Calculated properties

compound & space group & case & functional & result & experiment \\
\hline
La$_4$AlS$_3$ & Pm$\bar{3}$m & - & DFT-r2SCAN & calculated energy band gap 0.0 eV & - \\
Y$_2$NF$_3$(201) surface & P$\bar{4}$m2 & - & DFT-r2SCAN & surface energy per unit area 0.9 J/m2 & - \\
DyMg & Pm-3m & - & DFT-r2SCAN & atomic volume 27 Å3/atom & volume = 27.13 Å³/atom (diffraction) \\
LiTa8Mo4N16 & P4/mmm & wavelength: 633, thickness: 10 & r²SCAN, from the optical spectrum & intraband plasma energy ħω_p 6.37 eV & - \\
CaNiCuP$_2$ & P4/nmm & - & anisotropic Eliashberg theory in r²SCAN & superconducting transition temperature from anisotropic Eliashberg theory with the r2SCAN functional 0.1 K & - \\
CuAlS$_2$ & P$\bar{4}$2c & - & PBEsol, with HSE06's band energies & product of the electron mobility and the 3/2 power of the relative DOS effective mass 78 cm²/(V s); electron mobility μ$_n$ parallel to c (tetragonal, trigonal or hexagonal symmetry) 570 cm²/(V s) & - \\
Ag$_4$Mn$_3$O$_8$ & R$\bar{3}$m & - & r²SCAN+U & mean free path at which the normalized cumulative κ$_{ph}$ reaches 0.5 at 300 K in r²SCAN+U BTE calculations 34.5 nm; relative weight of four-phonon processes in the scattering of heat-conducting phonons at 300 K (r2SCAN+U Boltzmann transport) 15.4 % & - \\
KZn4As2P & P4/mmm & - & DFT-r2SCAN & bulk modulus 40 GPa & - \\
CdZnTe$_2$ & R3m & temperature: 600, bands: hse06, carriers: holes, doping: 19 & phonons at Γ and the response to a field (r²SCAN) & static dielectric constant ε$_s$ (AMSET input) 10.9; ħω_po 22 meV & - \\
Pt$_6$Si$_5$(115) surface & P2$_1$/m & - & DFT-r2SCAN & surface energy per unit area 1.6 J/m2 & - \\
In2P3N7 & P-421m & temperature: 300 & DFT-r2SCAN & c-axis κ$_{lat}$ at 300 K from first-principles Boltzmann transport (r²SCAN) 1.49 W/m·K & - \\
ScHfNb$_2$N$_4$ & P$\bar{3}$m1 & - & DFT-r2SCAN & modulus of elasticity in shear 162 GPa; Young's modulus (Y) 408 GPa & - \\
CuZnO$_2$ & I$\bar{4}$2d & temperature: 300 & Boltzmann equation in PET-MAD, on a structure that the potential relaxed and DFT didn't & phonon ⟨Γ/ω⟩ at 300 K (MLIP, BTE) 11.59 % & - \\
CaTi$_2$Ge$_2$O$_9$ & R$\bar{3}$c & - & DFT-PBEsol & mass per unit volume 4.50 g/cm3; E$_{compound}$ − E$_{competing}$ phases 78 meV atom⁻¹ & - \\
sillenite-type Bi$_{12}$TiO$_{20}$ & - & - & DFT-r2SCAN & magnetization M 0.0 Bohr magnetons per atom & - \\
chalcopyrite BeSiN$_2$ & I$\bar{4}$2d & carriers: holes & a thermal average over PBEsol's bands (fitted to HSE06's, with spin-orbit coupling) & hole transport effective mass m*$_σ$ from HSE06 bands 1.098 m₀ & - \\
Sr$_2$AuSb & Fm$\bar{3}$m & temperature: 300, bands: hse06, carriers: electrons, doping: 19 & strained cells' stresses (r²SCAN+rVV10) & AMSET input longitudinal modulus 77 GPa & - \\
Na$_2$PbNiO$_4$ & C2/c & - & r²SCAN+U & modulus of elasticity in shear 58 GPa; Young's modulus (Y) 146 GPa & - \\
La$_4$Ga$_3$AlO$_{12}$ & P$\bar{1}$ & - & DFT-HSE06 & mass per unit volume 7.08 g/cm3; E$_{compound}$ − E$_{competing}$ phases 16 meV atom⁻¹ & - \\
MnAu$_3$(111) surface & Pm$\bar{3}$m & - & DFT-r2SCAN & work function φ 4.8 eV & - \\
Mg$_3$N$_2$ & P6$_3$/mmc & - & DFT-r2SCAN & modulus of elasticity in shear 80 GPa; Young's modulus (Y) 195 GPa & - \\
HBO2 & Pna21 & (110) surface & DFT-r2SCAN & surface energy per unit area 0.2 J/m2 & - \\
ThRe2SiC & Cmcm & - & DFT-r2SCAN & atomic volume 16 Å3/atom & - \\
AlTi2AsO8 & C222 & - & DFT-HSE06 & heat of formation -2.6 eV per atom & - \\